Simulation summary

* LuO2 (C2/m), Ca substituting for Lu, 1 in 8: HSE06 hybrid DFT theoretical widest gap near the Fermi level 5.515 eV, theoretical gap between filled and empty levels 0.000 eV, net spin moment of the cell 1 μB, largest spin moment on one atom 0.139 μB
* ZrO2 (P42/nmc), Te substituting for Zr, 1 in 8: DD-RSH-CAM theoretical widest gap near the Fermi level 5.223 eV, theoretical gap between filled and empty levels 5.223 eV; vs measured: undoped ZrO2 (tetragonal, P42/nmc): band gap 5.8 eV
* cadmium indium aluminum nitride (CdIn11Al12N24) (Amm2): DFT-LDA (remark: doubtful: the moment doesn't fit the electron count, so bands are partly filled on this k-mesh) theoretical widest gap near the Fermi level 0.618 eV, theoretical gap between filled and empty levels 0.000 eV
* stannite Cu2CdSnS4 (I-42m), Co substituting for Cu, 1 in 8: HSE06 hybrid DFT (remark: doubtful: the moment doesn't fit the electron count, so bands are partly filled on this k-mesh) theoretical widest gap near the Fermi level 0.987 eV, theoretical gap between filled and empty levels 0.000 eV, net spin moment of the cell 2.75 μB, largest spin moment on one atom 2.457 μB; vs measured: undoped Cu2CdSnS4 (I-42m): band gap 1.41 eV
* Al3Ga5Se5S3 (P3m1): PBEsol+D3(BJ) theoretical widest gap near the Fermi level 1.004 eV, theoretical gap between filled and empty levels 1.004 eV
* ordered Hg0.5Zn0.5Te (P1), neutral tellurium monovacancy (site 6 of 6), 24 atoms per supercell: LC-ωPBE+SOC (remark: doubtful: the k-mesh, or the interpolation on it, may be too coarse) theoretical widest gap near the Fermi level 5.015 eV, theoretical gap between filled and empty levels 5.015 eV
* barium calcium tin telluride (Ba2CaSnTe4) (P2/m), neutral tin monovacancy, 32 atoms per supercell: DD-r2SCANH theoretical widest gap near the Fermi level 1.977 eV, theoretical gap between filled and empty levels 0.230 eV
* chalcopyrite AlCuSe2, silver-on-aluminum substitution, 1 out of 8: vdW-DF2 (remark: doubtful: the moment doesn't fit the electron count, so bands are partly filled on this k-mesh) theoretical widest gap near the Fermi level 0.897 eV, theoretical gap between filled and empty levels 0.000 eV; vs measured: undoped AlCuSe2 (I-42d): band gap 2.67 eV (direct)
* tin platinum sulfide (Sn3PtS8) (R-3m), neutral platinum-on-sulfur antisite defect (next to 3 Sn), 24 atoms per supercell: DFT-LDA theoretical widest gap near the Fermi level 0.576 eV, theoretical gap between filled and empty levels 0.576 eV
* potassium silver ruthenium chloride (KAgRuCl6) (P312), neutral silver self-interstitial, 27 atoms per supercell: r2SCAN+rVV10 theoretical widest gap near the Fermi level 1.159 eV, theoretical gap between filled and empty levels 0.000 eV
* GeSi8C (Cm): HSE06 hybrid DFT theoretical widest gap near the Fermi level 0.334 eV, theoretical gap between filled and empty levels 0.334 eV
* Cu2HgSnS4 (I-42m), Ge substituting for Hg, 1 in 4: HISS theoretical widest gap near the Fermi level 0.896 eV, theoretical gap between filled and empty levels 0.896 eV; vs measured: undoped Cu2HgSnS4 (I-42m): band gap 0.9 eV (powder, diffuse reflectance)